| Crystal | Symmetry | Method | Remark | Result | experiment |
|---|---|---|---|---|---|
| MnHoPS | Pnma | r²SCAN+rVV10 | 4f moments left out | max. atomic moment 4.02 Bohr magnetons; saturation magnetisation μ_0M_s 0.00 T; energy of the lowest non-ferromagnetic order relative to the ferromagnetic state -236 meV per magnetic atom | - |
| intermetallic MnFe<sub>4</sub> | Fmmm | r2SCAN | - | max. atomic moment 3.25 Bohr magnetons; saturation magnetisation μ_0M_s 0.00 T; spin polarization ratio at the Fermi energy (absolute value) 0.00 %; energy of the lowest non-ferromagnetic order relative to the ferromagnetic state -9 meV per magnetic atom | - |
| Ni<sub>2</sub>LaNO<sub>5</sub> | P1 | r²SCAN+U | - | max. atomic moment 1.66 Bohr magnetons; saturation magnetisation μ_0M_s 0.00 T; energy of the lowest non-ferromagnetic order relative to the ferromagnetic state -101 meV per magnetic atom | - |
| MnMoN (manganese molybdenum nitride) | Pmn2<sub>1</sub> | PBEsol | - | max. atomic moment 2.11 Bohr magnetons; saturation magnetisation μ_0M_s 0.00 T; spin polarization ratio at the Fermi energy (absolute value) 0.00 %; energy of the lowest non-ferromagnetic order relative to the ferromagnetic state -18 meV per magnetic atom | - |
| Co7NiPt2 | P4/mmm | r2SCAN | - | max. atomic moment 2.15 Bohr magnetons; saturation magnetisation μ_0M_s 1.50 T; spin polarization ratio at the Fermi energy (absolute value) 72 %; energy of the lowest non-ferromagnetic order relative to the ferromagnetic state 22 meV per magnetic atom | - |
| intermetallic CrPd<sub>5</sub>Ag<sub>4</sub> | R-3m | r2SCAN | - | max. atomic moment 3.31 Bohr magnetons; saturation magnetisation μ_0M_s 0.00 T; spin polarization ratio at the Fermi energy (absolute value) 0.00 %; energy of the lowest non-ferromagnetic order relative to the ferromagnetic state -337 meV per magnetic atom | - |
| CuCoCr2Te6 | P3m1 | r²SCAN+rVV10 | the magnetic order is undecided | max. atomic moment 3.20 Bohr magnetons; saturation magnetisation μ_0M_s 0.26 T; spin polarization ratio at the Fermi energy (absolute value) 15 %; energy of the lowest non-ferromagnetic order relative to the ferromagnetic state 0.0 meV per magnetic atom | - |
| Mn<sub>2</sub>W<sub>2</sub>O<sub>9</sub> (manganese tungsten oxide) | C2/c | r2SCAN | - | max. atomic moment 3.12 Bohr magnetons; saturation magnetisation μ_0M_s 0.00 T; energy of the lowest non-ferromagnetic order relative to the ferromagnetic state -66 meV per magnetic atom | - |
| SrCoMoN<sub>3</sub> (strontium cobalt molybdenum nitride) | C2/m | r2SCAN | the magnetic order is undecided | max. atomic moment 1.75 Bohr magnetons; saturation magnetisation μ_0M_s 0.02 T; spin polarization ratio at the Fermi energy (absolute value) 60 % | - |
| intermetallic UNb<sub>3</sub> | R-3m | r2SCAN | the magnetic order is undecided | max. atomic moment 0.45 Bohr magnetons; saturation magnetisation μ_0M_s 0.08 T; spin polarization ratio at the Fermi energy (absolute value) 1 %; energy of the lowest non-ferromagnetic order relative to the ferromagnetic state 1 meV per magnetic atom | - |
| La7LuCu6O21 | R-3 | r²SCAN+U | - | max. atomic moment 0.83 Bohr magnetons; saturation magnetisation μ_0M_s 0.00 T | - |
| Co<sub>8</sub>GeS<sub>8</sub> | Fm-3m | r2SCAN | - | max. atomic moment 1.10 Bohr magnetons; saturation magnetisation μ_0M_s 0.00 T; spin polarization ratio at the Fermi energy (absolute value) 0.00 % | - |
| Mn<sub>2</sub>RuP<sub>3</sub> (manganese ruthenium phosphide) | Pnma | r2SCAN | - | max. atomic moment 2.52 Bohr magnetons; saturation magnetisation μ_0M_s 0.00 T; spin polarization ratio at the Fermi energy (absolute value) 0.00 %; energy of the lowest non-ferromagnetic order relative to the ferromagnetic state -32 meV per magnetic atom | - |
| CuOHBr | P2<sub>1</sub>/c | HSE06+D3 | - | max. atomic moment 0.70 Bohr magnetons; saturation magnetisation μ_0M_s 0.00 T; energy of the lowest non-ferromagnetic order relative to the ferromagnetic state -2 meV per magnetic atom | - |
| Cr<sub>2</sub>RuS<sub>5</sub> (chromium ruthenium sulfide) | Cm | r²SCAN+rVV10 | - | max. atomic moment 2.69 Bohr magnetons; saturation magnetisation μ_0M_s 0.13 T; energy of the lowest non-ferromagnetic order relative to the ferromagnetic state -66 meV per magnetic atom | - |
| Pt<sub>3</sub>CaP<sub>2</sub>F<sub>2</sub> | Pc | r2SCAN | the magnetic order is undecided | max. atomic moment 0.07 Bohr magnetons; saturation magnetisation μ_0M_s 0.01 T; spin polarization ratio at the Fermi energy (absolute value) 0.00 %; energy of the lowest non-ferromagnetic order relative to the ferromagnetic state 0.0 meV per magnetic atom | - |
| perovskite gadolinium nickelate | Pnma | r2SCAN | the magnetic order is undecided | max. atomic moment 6.86 Bohr magnetons; saturation magnetisation μ_0M_s 1.74 T; spin polarization ratio at the Fermi energy (absolute value) 100 %; energy of the lowest non-ferromagnetic order relative to the ferromagnetic state 1 meV per magnetic atom | saturation moment per atom 1.5 μB (powder, in a saturating field, 2 K, magnetization to 14 T) |
| MnCo<sub>2</sub>As (manganese cobalt arsenide) | P4/nmm | r2SCAN | - | max. atomic moment 3.85 Bohr magnetons; saturation magnetisation μ_0M_s 0.51 T; spin polarization ratio at the Fermi energy (absolute value) 56 %; energy of the lowest non-ferromagnetic order relative to the ferromagnetic state -54 meV per magnetic atom | - |
| SrNiHf2O6 | #12 | r²SCAN+U | - | max. atomic moment 1.66 Bohr magnetons; saturation magnetisation μ_0M_s 0.00 T; energy of the lowest non-ferromagnetic order relative to the ferromagnetic state -75 meV per magnetic atom | - |
| intermetallic Sc<sub>3</sub>Co<sub>2</sub>Pd<sub>4</sub>Sn<sub>3</sub> | I4/mmm | r2SCAN | the magnetic order is undecided | max. atomic moment 1.52 Bohr magnetons; saturation magnetisation μ_0M_s 0.15 T; spin polarization ratio at the Fermi energy (absolute value) 19 %; energy of the lowest non-ferromagnetic order relative to the ferromagnetic state 4 meV per magnetic atom | - |
| CaAgCoF<sub>6</sub> (calcium silver cobalt fluoride) | Pca2<sub>1</sub> | r²SCAN+U | the magnetic order is undecided | max. atomic moment 2.63 Bohr magnetons; saturation magnetisation μ_0M_s 0.00 T; energy of the lowest non-ferromagnetic order relative to the ferromagnetic state -33 meV per magnetic atom | - |
| intermetallic MgTiNb<sub>2</sub> | Pm | r2SCAN | - | max. atomic moment 0.87 Bohr magnetons; saturation magnetisation μ_0M_s 0.00 T; spin polarization ratio at the Fermi energy (absolute value) 0.00 %; energy of the lowest non-ferromagnetic order relative to the ferromagnetic state -7 meV per magnetic atom | - |
| AlMo<sub>3</sub>N<sub>5</sub> (aluminum molybdenum nitride) | C2/m | r2SCAN | the magnetic order is undecided | max. atomic moment 0.25 Bohr magnetons; saturation magnetisation μ_0M_s 0.01 T; spin polarization ratio at the Fermi energy (absolute value) 53 %; energy of the lowest non-ferromagnetic order relative to the ferromagnetic state -1 meV per magnetic atom | - |
| Sr<sub>6</sub>O<sub>14</sub> | P-1 | r2SCAN | - | max. atomic moment 0.27 Bohr magnetons; saturation magnetisation μ_0M_s 0.00 T; energy of the lowest non-ferromagnetic order relative to the ferromagnetic state -6 meV per magnetic atom | - |